Ni13Zn3 (No. 229) | DFT (r2SCAN) | atomic volume: 10.9 A^3/atom
MnCo3Ge2 (Pmma) | DFT (r2SCAN) | atomic volume: 12.0 A^3/atom
Ge2HfO6 (No. 15) | r²SCAN+rVV10 | atomic volume: 13.9 A^3/atom
AgAlSeS (I212121) | DFT (r2SCAN) | atomic volume: 22.8 A^3/atom
CHfInNb (No. 186) | DFT (r2SCAN) | atomic volume: 16.6 A^3/atom
Li2O9Ti4 (No. 12) | hybrid DFT (HSE06) | atomic volume: 12.4 A^3/atom
Mn2NaO11P3 (No. 15) | DFT (r2SCAN) | atomic volume: 11.6 A^3/atom
tetragonal Fe2B (I4/mcm) | DFT (r2SCAN) | atomic volume: 9.2 A^3/atom; vs expt.: volume 9.24 Å³/atom (diffraction)